First-principles data

Mg3Sb2 (space group P-3m1), +0.5% biaxial strain in the (11-20) plane; r2SCAN; calculated E_gap 0.56 eV [experiment: unstrained Mg3Sb2 (α, P-3m1): band gap 0.82 eV (298 K)]
Au4C2N3F3 (space group P-62m); r2SCAN+D4 (remark: doubtful); DOS within ~0.4 eV of E_F 0.533 states/eV per atom
AlInGa2O6 (space group P-3m1); PET-MAD-S 1.6 (machine-learned potential); volume 10.6 Å³ per atom
ZrTiO4 (space group P-4m2); optB88-vdW; calculated lowest direct bandgap 2.416 eV [experiment: ZrTiO4 (alloy, Pbcn): band gap 3.65 eV (diffuse reflectance at room temperature)]
AgCoRhF6 (space group P4_2nm); r2SCAN; largest atomic spin magnetic moment 2.710 μ_B
YReOs2Si2 (space group Cmmm); PET-OMat-S (machine-learned potential); volume 16.5 Å³ per atom
zirconium(IV) silicate (space group P2); r2SCAN0; calculated lowest direct bandgap 7.437 eV
Sr4Ca3Ni3 (space group P6_3mc); PBE; net magnetization 0.00 μB per atom